Simulation summary

r2SCAN+U gives BaNiF5 (space group P42/mmc) a maximum local moment m_max of 0.90 μ_B, a saturation magnetic polarisation J_s of 0.00 T and a min(E_non-FM) − E_FM of -82 meV per magnetic atom. r2SCAN+rVV10 predicts that SrCa4Sb4 (space group Cmce) has a net magnetic moment μ of 0.00 μ_B/atom. DFT-r2SCAN predicts that Na4CuF6 (space group P-1) has a volume of 13.1 Å3/atom. an optimally tuned hybrid with spin-orbit coupling predicts that pre-perovskite PbTiO3 (space group I4/m) has a calculated band gap of 3.67 eV. r2SCAN+rVV10 gives cubic perovskite KMnF3 (space group Pm-3m) an E_form of -3.03 eV per atom. RPBE against the same mixture gives Ba3Ge7S17 (space group P1) (compare: mixture) a RPBE reaction energy for formation from the competing phases of 54 meV per atom. r2SCAN+rVV10 predicts that KTiTe2 (space group R3m) has an E_form of -0.98 eV per atom. DD-r2SCANH with spin-orbit coupling predicts that BaCdSi2O6 (space group C2/c) has a DD-r²SCANH E_g(min. direct) − E_g(fundamental) of 0.09 eV. DFT-r2SCAN predicts that Hf4CoZn3 (space group Im-3m) has a volume of 17.3 Å3/atom. r2SCAN+rVV10 predicts that Sr4Zn2Sn3N8 (space group P-3m1) has an E_form of -0.50 eV per atom. DFT-HSE06 gives Cs2HgPdCl6 (space group I4/mmm) an E_form of -1.33 eV per atom. DFT-r2SCAN gives K2CuAlC6 (space group Imma) a ρ of 2.18 g/cm³, a decomposition energy ΔE_d (compound minus competing phases) of 353 meV per atom and an atomisation energy per atom of 5.22 eV per atom. DFT-HSE06 gives tetragonal BaO2 (space group I4/mmm) a calculated band gap of 3.82 eV. r2SCAN+rVV10 predicts that Mg3MnSe4 (space group P-4m2) has an E_form of -1.31 eV per atom. r2SCAN+rVV10 gives In2Te3 (space group P2_1/c) a volume of 37.6 Å3/atom. When In2Te3 (F-43m) is measured, the volume is 35.18 Å³/atom (diffraction). HSEsol predicts that LuScCl3 (space group C2/m) has an E_form of -1.98 eV per atom. DFT-r2SCAN gives Ti6PtGe (space group F4132) an E_form of -0.59 eV per atom. r2SCAN+rVV10 gives CaBr2 (space group R-3m) an E_form of -2.30 eV per atom. Measurements on CaBr2 (Pnnm) find a formation enthalpy of -682.8 kJ/mol. DFT-r2SCAN gives ZrMn2FeIr4 (space group I4/mmm) a calculated band gap of 0.00 eV. the learned potential PET-MAD, at its own relaxed structure and not DFT's predicts that BeCN2 (space group Pmmn) has an average atomic volume at the MLIP-relaxed geometry of 9.46 Å3/atom, a formation energy after relaxation with a machine-learned potential only of -0.507 eV per atom and an E_hull (ML potential only, no DFT relaxation) of 7 meV per atom. DFT-r2SCAN gives K9(CN2)4(N3) (space group P1) a volume of 18.8 Å3/atom. r2SCAN+rVV10 gives TlLuMgS3 (space group P2_1/m) a K_0 of 58 GPa. DFT-PBEsol gives Co2N (space group Pnnm) a volume of 8.8 Å3/atom. In the lab, it shows a volume of 9.52 Å³/atom (diffraction). DFT-r2SCAN predicts that ThOs2Sn (space group Fm-3m) has a net magnetic moment μ of 0.00 μ_B/atom.